Calculated properties

DFT-HSE06 run on CaHfGeO5 (C2/c), +3% biaxial strain in the (001) plane finished: calculated min. direct gap = 5.398 eV
DFT-HSE06 run on Ge2HfO8Zr (Cm, no. 8), on the lattice of HfTiGe2O8 finished: calculated min. direct gap = 6.038 eV
r²SCAN+SOC run on SrCaNI (P-3m1), -0.5% biaxial strain in the (0001) plane finished: calculated min. direct gap = 2.433 eV
B3LYP run on Li2O3Pt (C2/m, no. 12), +2.25% uniaxial strain along [100], other dimensions held finished: calculated min. direct gap = 4.069 eV [lab value: unstrained Li2O3Pt (C2/m): band gap 2.3 eV (UV-visible reflectance)]
mBEEF run on ZnAl2SnN4 (I-4) finished: calculated min. direct gap = 2.157 eV
DFT-PBEsol run on CdLi2O4Pb (I-42m, no. 121) finished: calculated min. direct gap = 0.788 eV
DFT-HSE06 run on AlCd2LiSe4 (I-4, no. 82) finished: calculated min. direct gap = 2.652 eV
r²SCANh run on ClHK2S (P21/m, no. 11) finished: calculated min. direct gap = 4.747 eV